DFT results

SnGeSe4 [C2/m, monoclinic] was studied in PBE+D3(BJ), where its volume equals 24 Å³/atom.
Sn4S2Te5Se [Pm, monoclinic] was studied in PBE+D3(BJ), where its volume equals 27 Å³/atom.
CuAu-ordered Ga2AsP was studied in DFT-LDA, where its volume equals 21 Å³/atom.
Within PET-OMat-S (machine-learned potential), marcasite-type FeSe2 [Pnnm] is found to have a volume of 17 Å³/atom. Experiment gives it a volume of 16.61 Å³/atom (diffraction).
Cd3ZnS2Se2 [Cmm2] was studied in DFT (PBEsol), where its volume equals 25 Å³/atom.
Within DFT (PBEsol), Ge3SiO8 [C2/m] is found to have a volume of 9 Å³/atom.
Within PET-OMat-S (machine-learned potential), Mo2CoS4 [C2/m, monoclinic] is found to have a volume of 15 Å³/atom. In experiments on it, the volume is 15.82 Å³/atom (diffraction).
Ni2GeSi [P21/m] was studied in PET-OMat-S (machine-learned potential), where its volume equals 13 Å³/atom.
AlGa3P4 [P-43m, cubic] was studied in PET-MAD-S 1.6 (machine-learned potential), where its volume equals 20 Å³/atom.
rock-salt GaN [Fm-3m] was studied in DFT (PBE), where its volume equals 10 Å³/atom. Experimentally, GaN (P63mc) has a volume of 11.52 Å³/atom (diffraction).
Within MACE-MPA-0 (machine-learned potential), Li4Ag2BiSb [P-4m2, tetragonal] is found to have a volume of 19 Å³/atom.
BeZn2S2Te [Imm2, orthorhombic] was studied in DFT (PBE), where its volume equals 21 Å³/atom.